Calculated properties

Q: What does DFT-HSE06 give for K4AuI2Cl (Cmmm)?
A: The volume is 41.4 Å³/atom.

Q: What does DFT-HSE06 give for thoreaulite (Ta2SnO6) (uniaxial [010] strain of -2%)?
A: The volume is 12.9 Å³/atom.
In experiments on unstrained Ta2SnO6 (Cc), the volume is 12.85 Å³/atom (diffraction).

Q: What does DFT-HSE06 give for HfZrTa4Mo2C6 (Pm) (+0.75% biaxial strain in the (010) plane)?
A: The volume is 12.4 Å³/atom.

Q: What does HISS+SOC give for GaAsS4 (I-4)?
A: The volume is 24.1 Å³/atom.

Q: What does DFT-r2SCAN give for monoclinic Pt2MoTeSe5 (Cm, monoclinic) (remark: doubtful: it relaxed to a cell whose proportions differ from the given one's by over 8%)?
A: The volume is 24.3 Å³/atom.

Q: What does DFT-r2SCAN give for orthorhombic Ge2HfSiO8 (Pmmm, orthorhombic)?
A: The volume is 9.8 Å³/atom.

Q: What does PET-MAD-S 1.6 (machine-learned potential) give for rhombohedral InLaPd2 (R-3m, rhombohedral)?
A: The volume is 22.2 Å³/atom.
Experiment gives InLaPd2 (P63/mmc) a volume of 21.84 Å³/atom (293 K, diffraction).

Task: estimate the DFT-r2SCAN result for orthorhombic ordered Sn0.5Si0.5O2 (Cmmm, orthorhombic).
Answer: volume 9.8 Å³/atom